First-principles data

- ordered InAs0.125P0.875 (F-43m): HSE06 computed band gap 1.21 eV
- SiBr2F2 (C2/c): HSE06 computed band gap 6.25 eV
- Sc2Pt2O7 (Fd-3m): HSE06 computed band gap 3.56 eV
- Ba3Al2N4 (Pnna): HSE06 with spin-orbit coupling computed band gap 2.63 eV
- SrZnOTe (P63mc): HSE06 computed band gap 2.96 eV
- ordered Hg0.5Cd0.5Te0.5Se0.5 (R3m), start: HSE06: GW (G0W0 from HSE06) computed band gap 0.71 eV
- MgBaF4 (Cmcm): r²SCAN+rVV10 computed band gap 8.20 eV [lab value: MgBaF4 (Cmc21): optical gap 9.5 eV (absorption onset from transmission and excitation spectra)]
- AlGeTe (R-3m): HSE06 computed band gap 1.20 eV